DFT results

AlGa2P3 (space group Imm2) was studied in PBE, where its cell length a equals 3.897 angstrom, its lattice parameter b equals 11.68 angstrom, its lattice constant c equals 5.503 angstrom, its density equals 3.437 g/cm³, its avg. NN distance rNN equals 2.382 angstrom and its shortest interatomic distance equals 2.381 angstrom.
The point defect Bi(Mn) in ZrMnO3 (space group R3c) (substituted fraction x = 1/8) was studied in PBE, where its cell length a equals 5.478 angstrom, its lattice constant c equals 14.54 angstrom, its average distance from the dopant site to its 6 nearest neighbors equals 2.395 angstrom and its ΔV/V (per-atom volumes) equals 2.537 %.
Within PBE, In4As3P (space group P-43m) is found to have a cell length a of 6.134 angstrom.
Within PBEsol, RuWO4 (space group P-421m) is found to have a cell length a of 4.758 angstrom and a lattice constant c of 5.669 angstrom.
Within PBE, Co3Ti2GeSi3 (space group Amm2) is found to have a cell length a of 3.722 angstrom, a lattice parameter b of 10.66 angstrom, a lattice constant c of 5.989 angstrom, a density of 6.003 g/cm³, an avg. NN distance rNN of 2.392 angstrom and an average bond length from Ti to its 12 closest atoms of 2.743 angstrom.
Within r2SCAN, ZnMgO2 (space group I41/amd) is found to have a cell length a of 4.228 angstrom and a lattice constant c of 8.516 angstrom.
Cl substituting for Se (site 1 of 6) in NbWSSe3 (space group Pm) (16.7% Cl) was studied in PBE+D3(BJ), where its cell length a equals 5.713 angstrom, its lattice parameter b equals 3.293 angstrom, its lattice constant c equals 12.49 angstrom, its average distance from the dopant site to its 3 nearest neighbors equals 2.494 angstrom and its ΔV/V (per-atom volumes) equals -1.233 %.
Ga3InSb4 (space group P-43m) was studied in r2SCAN, where its cell length a equals 6.240 angstrom.
Al4P3Sb (space group R3m) was studied in PBEsol, where its cell length a equals 3.978 angstrom, its lattice constant c equals 39.21 angstrom, its density equals 2.990 g/cm³, its avg. NN distance rNN equals 2.398 angstrom and its shortest interatomic distance equals 2.363 angstrom.
The point defect Cl(Se) (next to 1 Nb and 2 W) in WNbS2Se2 (space group Pmm2) (25% Cl doping) was studied in PBE+D3(BJ), where its cell length a equals 3.266 angstrom, its lattice parameter b equals 12.26 angstrom, its lattice constant c equals 5.652 angstrom, its average distance from the dopant site to its 3 nearest neighbors equals 2.477 angstrom and its ΔV/V (per-atom volumes) equals -1.515 %.
The point defect Al(Zn) (next to 4 Se) in Zn2Mg2SSe3 (space group P3m1) (12.5% Al doping) was studied in r2SCAN, where its cell length a equals 4.086 angstrom, its lattice constant c equals 13.17 angstrom, its average distance from the dopant site to its 4 nearest neighbors equals 2.444 angstrom and its ΔV/V (per-atom volumes) equals 0.980 %.
NbBaO3 (space group P63/mmc) was studied in LDA, where its cell length a equals 5.819 angstrom and its lattice constant c equals 13.95 angstrom.
Within PBEsol, K substituting for Ba in BaSrSi4 (space group P2/m) (1 in 4) is found to have a cell length a of 5.203 angstrom, a lattice parameter b of 3.988 angstrom, a lattice constant c of 6.889 angstrom, an average distance from the dopant site to its 6 nearest neighbors of 3.231 angstrom and a ΔV/V (per-atom volumes) of 0.034 %.
InGa2As3 (space group Cmc21) was studied in r2SCAN, where its cell length a equals 12.29 angstrom, its lattice parameter b equals 7.099 angstrom, its lattice constant c equals 6.740 angstrom, its density equals 5.411 g/cm³, its avg. NN distance rNN equals 2.484 angstrom and its shortest interatomic distance equals 2.453 angstrom.
C49-TiSi2 was studied in PBE, where its cell length a equals 3.546 angstrom, its lattice parameter b equals 13.56 angstrom and its lattice constant c equals 3.578 angstrom. Experiment gives TiSi2 (Cmcm) a = 3.55, b = 13.49, c = 3.55 Å (film, X-ray diffraction, on the paper's own axes).
Si substituting for Al (site 1 of 2) in ScAlN2 (space group Cm) (1 in 9) was studied in r2SCAN, where its cell length a equals 5.893 angstrom, its lattice parameter b equals 10.15 angstrom, its lattice constant c equals 4.782 angstrom, its average distance from the dopant site to its 4 nearest neighbors equals 1.751 angstrom and its ΔV/V (per-atom volumes) equals -1.643 %.